Simulation summary

## AlGa3Pt10Y2 (space group Amm2)
DFT (PBEsol) results
volume: 15.6 Å³/atom

## Nb2Ta8Zr (space group C2/m)
PET-MAD-S 1.6 (machine-learned potential) results
volume: 18.6 Å³/atom

## BIr6Sc2 (space group Fm-3m)
PET-OMAD-S (machine-learned potential) results
volume: 14.1 Å³/atom

## Y4InSe3 (space group I4/mmm)
r2SCAN+D3(BJ) results
volume: 25.2 Å³/atom

## As3PPt2Rb8 (space group Cm)
DFT (r2SCAN) results
volume: 39.6 Å³/atom

## Pb2SnMgS4 (space group P-1)
PET-OMAD-S (machine-learned potential) results
volume: 23.1 Å³/atom

## ScHf4Zn5 (space group P4/mmm)
DFT (PBEsol) results
volume: 17.4 Å³/atom

## Zr3N4 (space group R-3m)
hybrid DFT (HSE06) results
volume: 12.2 Å³/atom
experiment: Zr3N4 (I-43d): volume 10.94 Å³/atom (diffraction)